Simulation summary

Ba$_{4}$WSnO$_{8}$ [P4/mmm, tetragonal]; PBEsol; ΔE$_{f}$ -2.52 eV atom⁻¹
Sc$_{2}$Ti$_{2}$O$_{7}$ [Fd$\bar{3}$m, cubic]; r2SCAN; calculated bandgap 2.81 eV
MgTaRh2 [P4/mmm]; HSE06 (remark: doubtful: it relaxed to a cell whose proportions differ from the given one's by over 8%); calculated bandgap 0.00 eV
NiAu$_{2}$ [C2/m, monoclinic], under 16 GPa pressure; PET-OMat-S (machine-learned potential); cell volume per atom 14.2 A^3/atom
Ca3NbAu4 [P4/mmm]; HISS; N(E) within ~0.2 eV of E$_{F}$ 0.586 states/eV per atom
GaSbSeTe$_{2}$ [C2, monoclinic]; r2SCAN (remark: doubtful: it includes the strain energy of another functional's geometry); ΔE$_{f}$ -0.15 eV atom⁻¹
Na2CuSbS4 [Amm2], +3% biaxial strain in the (001) plane; PBEsol; direction-averaged in-plane stress σ$_{ip}$ (positive for tension) 0.886 GPa
Zr$_{3}$TaSe$_{8}$ [P$\bar{3}$m1, trigonal]; HSE06; calculated bandgap 0.00 eV
Y$_{8}$S$_{3}$ [R$\bar{3}$m, rhombohedral]; PBEsol; cell volume per atom 26.0 A^3/atom
TaMnIr$_{2}$ [Pmmm, orthorhombic], ε$_{biax}$ = -0.75% in the (001) plane; PBEsol (remark: not the ground state); a-axis lattice constant 3.725 Å; lattice constant b 3.847 Å; cell parameter along the c axis 3.925 Å; ρ 18.31 g/cc; avg. NN distance r$_{NN}$ 2.677 Å; smallest first-neighbour distance of manganese 2.677 Å
Ti$_{8}$Pb [I4/mmm, tetragonal]; GFN1-xTB (tight binding) (remark: doubtful: it relaxed to a cell whose proportions differ from the given one's by over 8%); cell volume per atom 18.5 A^3/atom
Sb$_{4}$O$_{2}$S$_{2}$TeSe [P$\bar{1}$, triclinic], ordering with P$\bar{1}$ symmetry, 67% of pairs unlike; GW (G0W0@HSE06); calculated bandgap 1.40 eV
Mg5PdIn2 [I4/mmm], +1% biaxial strain in the (001) plane, other dimensions held; r2SCAN (remark: doubtful); N(E) within ~0.2 eV of E$_{F}$ 0.311 states/eV per atom
C$_{6}$H$_{18}$Cl$_{4}$P$_{2}$Si [P2$_{1}$/c, monoclinic], under 0.5 GPa pressure; HSE06+D3; cell volume per atom 10.7 A^3/atom [measured: C6H18Cl4P2Si (P21/c) at ambient pressure: volume 11.17 Å³/atom (120 K, diffraction)]
Zr2Au2C [R-3m]; HSE06; incompressibility 139 GPa
Ag$_{2}$CdSiSe$_{2}$Te$_{2}$ [Fmm2, orthorhombic]; r2SCAN; ΔE$_{f}$ -0.31 eV atom⁻¹